Simulation summary

compound & symmetry & system & expt. & functional & theoretical band gap [eV] \\
\hline
Ga$_2$MgLiGe$_2$ & P3m1, No. 156 & - & - & WC & 0.00 \\
ReMoS$_4$ & R3m, No. 160 & pressurized to 3 GPa & - & revTPSS & 0.00 \\
Mo2Se3Te & P3m1 & - & Mo2Se3Te (alloy, P63/mmc): optical gap 1.42 eV (1 layer, photoluminescence peak) & HSE & 1.02 \\
Ge2Ti2Te5 & P-3m1 & +1.5% biaxial strain in the (11-20) plane, other dimensions held & - & DFT-LDA & 0.00 \\
Co$_6$GeSi$_5$ & Pmm2, No. 25 & -2.25% uniaxial deformation along [001], cell otherwise fixed & - & GGA-PBE & 0.00 \\
Ni$_2$CoRuSi$_8$ & Cm, No. 8 & +3% uniaxial deformation along [100], cell otherwise fixed & - & r²SCAN & 0.00 \\
MgTiO3 & R3c & on the lattice of MgHfO3 & unstrained MgTiO3 (geikielite, R-3): band gap 3.7 eV & GGA-PBE & 3.37 \\
NaCa2V3O10 & P4/mmm & - & - & GGA-PBE & 0.22 \\